Compound; Symmetry; Case; Functional; Remark; Result; observed
Cd1 S1; Cmc21; -; PBEsol; -; volume 24.9 Å³/atom; Cd1 S1 (F-43m): volume 24.81 Å³/atom (diffraction)
C1 Mg1 N2; R-3m; biaxial ε∥ = -1%, (11-20) plane; M06-SX; -; calculated band gap 5.77 eV; -
Ge2 Hf1 Ni1 Ru2; P-4m2; -; r²SCAN; -; calculated band gap 0.00 eV; -
Br6 Ca2 K1 Tl1; R3; -; PBEsol; -; "onset of strong absorption (10 per μm) 4.367 eV; reflectance at 589 nm 11.28 %; refractive index at 589 nm 2.011; extinction coefficient at 589 nm 0.000; refractive index at 193 nm 1.613; extinction coefficient at 193 nm 1.351"; -
Co2Pd3Ni3; Pmmm; -; SevenNet-l3i5 (machine-learned potential); -; volume 12.8 Å³/atom; -
Cr1 Ta3 Zr2; R-3m; -; PET-OMat-S (machine-learned potential); -; "shear modulus (Hill average) 44.27 GPa; Young's modulus (Hill average) 120.5 GPa; elastic constant C11 213.4 GPa; elastic constant C12 117.5 GPa; elastic constant C13 110.5 GPa; elastic constant C33 204.1 GPa"; -
C1 Te2; P42/mnm; -; r²SCAN+D3(BJ); -; "density 4.061 g/cm³; mean distance to the nearest neighbour 1.905 Å; lattice constant a 6.879 Å; lattice constant c 4.618 Å; mean distance from the Te site to its first shell of neighbours 1.905 Å"; -
Bi1 Eu1 Li1; P63/mmc; -; HSE06; -; calculated band gap 0.00 eV; -
Ag1 Al3 As2 Se2; P-4m2; -; WC; doubtful: it includes the strain energy of another functional's geometry; energy of formation -0.49 eV/atom; -
Co1 Pd6; C2/m; -; MACE-MPA-0 (machine-learned potential); -; energy of formation 0.01 eV/atom; -
Al1 B1 Mn1 O6 Sn1; R3; -; PET-OMat-S (machine-learned potential); -; lowest optical phonon at the zone centre (negative if imaginary) 106.1 cm⁻¹; -
Ag1 Cu1 Ni6; C2/m; -; HSE06; doubtful; energy of formation 0.01 eV/atom; -